Computed values

Within DFT-r2SCAN, Ge2 Tc5 W2 (I4mm) is found to have a volume of 14 Å³/atom.

Within DFT-r2SCAN, Ca1 Re6 Si4 (P-6m2) is found to have a volume of 15 Å³/atom.

Within r2SCAN+rVV10, Mg1 S2 Sc1 (Fd-3m) is found to have a volume of 17 Å³/atom.

Within DFT-PBEsol, K1 Sc4 Te8 Tl1 (R3m) is found to have a volume of 34 Å³/atom.

Experiment gives Ga1 S1 (P63/mmc) a volume of 21.57 Å³/atom (diffraction). Ga1 S1 (R-3m) was studied in r2SCANh, where its volume equals 23 Å³/atom.

Within DFT-r2SCAN, Bi2 Ca2 O7 (Imma) is found to have a volume of 14 Å³/atom.

B1 Cd1 Li1 S3 (Cc) was studied in r2SCAN+rVV10, where its volume equals 19 Å³/atom.

half-Heusler ZrCoAs was studied in DFT-r2SCAN, where its volume equals 16 Å³/atom.

Ge2 Os1 (C2/m) was studied in DFT-r2SCAN, where its volume equals 16 Å³/atom.

Within DFT-HSE06, Al2 Cs2 Ge1 O9 Te1 (P21/m) is found to have a volume of 15 Å³/atom.

Within DFT-r2SCAN, Cs3 Sb2 Tl1 (C2/m) is found to have a volume of 53 Å³/atom.

Within r2SCAN+rVV10, Cu1 N3 Si2 (Cmc21) is found to have a volume of 10 Å³/atom.